Computed values

Formula; Space group; Case; Functional; Remark; Result; measured
hexagonal ZnBaSi; P63/mmc, hexagonal; -; r²SCAN; -; N(E) within ~0.2 eV of EF 0.226 states/eV per atom; -
rhombohedral Al2In2As3Sb; R3m, rhombohedral; uniaxial strain ε = +3% along [1-100]; HISS; -; volume per atom 27 Å3/atom; -
orthorhombic AuC2N3; Cmcm, orthorhombic; -; PET-OMAD-S+D3(BJ) (machine-learned potential); without LO-TO splitting; highest-frequency Γ mode without LO–TO splitting 2442 cm-1; -
trigonal Pb2Cd4Se5Te; P3m1, trigonal; at p = 0.5 GPa; HSE; -; calculated band gap Eg 1.0 eV; -
orthorhombic Al2RuW; Ama2, orthorhombic; -; SevenNet-l3i5 (machine-learned potential); doubtful: it relaxed to a cell whose proportions differ from the given one's by over 8%; "Voigt–Reuss–Hill shear modulus 45.53 GPa; E_Hill 125.5 GPa; ν_VRH 0.378; longitudinal sound velocity vl (polycrystalline) 4.970 km/s; aggregate shear-wave velocity VS 2.201 km/s; Debye temperature derived from elastic moduli 300.1 K"; -
orthorhombic PtSi; Pnma, orthorhombic; uniaxial strain ε = -1% along [001]; mBEEF; -; "N(E) within ~0.2 eV of EF 0.212 states/eV per atom; elastic strain energy 1.013 meV atom⁻¹; stress along the uniaxial loading direction (positive for tension) -2.243 GPa"; -
tetragonal AlAg2BS4; I-4, tetragonal; -; optB88-vdW; -; volume per atom 19 Å3/atom; -
orthorhombic SnZn2CdSr; Imm2, orthorhombic; -; PET-MAD-S 1.6 (machine-learned potential); -; K0 48 GPa; -
tetragonal ZnSe; P42/mnm, tetragonal; -; WC; -; highest Γ-point phonon frequency of the simulation cell 249.6 cm-1; -
trigonal Mg6Ca2SrN6; P-31m, trigonal; -; PET-OMAD-S (machine-learned potential); -; volume per atom 13 Å3/atom; -
orthorhombic AlPO4; Cmmm, orthorhombic; -; SevenNet-l3i5 (machine-learned potential); -; volume per atom 8 Å3/atom; AlPO4 (P3221): volume = 12.88 Å³/atom (298 K, diffraction)
orthorhombic Pb2HfGeO8; Immm, orthorhombic; -; HSE; -; calculated band gap Eg 1.8 eV; -
monoclinic AlSc3GeO8; Cm, monoclinic; -; MACE-MPA-0+D3(BJ) (machine-learned potential); -; "Voigt–Reuss–Hill shear modulus 51.03 GPa; E_Hill 135.4 GPa; highest Γ-point phonon frequency of the simulation cell 723.8 cm-1; ν_VRH 0.327; longitudinal sound velocity vl (polycrystalline) 6.956 km/s; aggregate shear-wave velocity VS 3.530 km/s"; -
trigonal MgCd2SSe2; P3m1, trigonal; -; r2SCAN+rVV10; -; volume per atom 26 Å3/atom; -
CaYSeS; R3m; -; MACE-MPA-0 (machine-learned potential); without LO-TO splitting; highest-frequency Γ mode without LO–TO splitting 242 cm-1; -
orthorhombic ZnSi; Pnma, orthorhombic; -; r2SCAN+SOC; -; N(E) within ~0.4 eV of EF 0.225 states/eV per atom; -
rhombohedral SnNaS2; R-3m, rhombohedral; -; HSE; -; calculated band gap Eg 0.0 eV; -
tetragonal ZnLi2AsS4; I-42m, tetragonal; -; GGA-PBEsol; without LO-TO splitting; highest-frequency Γ mode without LO–TO splitting 384 cm-1; -
tetragonal LaPtGe2Al; I4mm, tetragonal; -; r²SCAN; -; "theoretical density 8.339 g/cm3; average nearest-neighbor distance 2.643 Å; lattice constant a 4.508 Å; unit cell dimension c 9.923 Å; average distance from the Al site to its 5 nearest neighbors 2.607 Å"; -
trigonal Cu2PbSrO2Te2; P3m1, trigonal; -; optB88-vdW; -; volume per atom 23 Å3/atom; -
tetragonal CuHg2SbS4; I-42m, tetragonal; -; GGA-PBEsol; -; hole effective mass mh* harmonically averaged over directions 0.850 mₑ; -
trigonal W3Ta2CN4; P3m1, trigonal; -; MACE-MPA-0 (machine-learned potential); -; volume per atom 10 Å3/atom; -
orthorhombic GeS; Pnma; -1.6% uniaxial strain along [001]; r2SCAN+rVV10; -; "lattice constant a 10.58 Å; b-axis length 3.629 Å; unit cell dimension c 4.350 Å; theoretical density 4.162 g/cm3; average nearest-neighbor distance 2.428 Å; minimum first-shell distance around S 2.428 Å"; "GeS (Pnma): a = 10.44, b = 3.65, c = 4.3 Å (diffraction, on the paper's own axes); unstrained GeS (orthorhombic, B16 type, Pnma): density = 4.2 g/cm³"
monoclinic AuPSe2; Pm, monoclinic; -; rVV10; -; volume per atom 26 Å3/atom; -
rhombohedral B6AlP5As2; R3m, rhombohedral; -; BEEF-vdW; -; N(E) within ~0.4 eV of EF 0.127 states/eV per atom; -
hexagonal Pb2PtRhTi2; P-6m2, hexagonal; -; r²SCAN; -; N(E) within ~0.2 eV of EF 0.692 states/eV per atom; -
VAgSi2; P4/mmm; -; HISS+SOC; -; volume per atom 14 Å3/atom; -
MoRu2; C2/c; on the lattice of MoNi2; AM05; -; N(E) within ~0.2 eV of EF 0.696 states/eV per atom; -
tetragonal Cs2K2SSe; P4mm, tetragonal; -; MS2; doubtful; hole effective mass mh* harmonically averaged over directions 2.196 mₑ; -
Mg3GaN; Pm-3m; -; SevenNet-l3i5 (machine-learned potential); without LO-TO splitting; highest-frequency Γ mode without LO–TO splitting 553 cm-1; -
orthorhombic SnGe; Pmma, orthorhombic; at p = 4 GPa; GFN1-xTB (tight binding); -; volume per atom 27 Å3/atom; -
monoclinic AlInBP3; Cm, monoclinic; uniaxial strain ε = +1.2% along [010]; WC; -; volume per atom 19 Å3/atom; -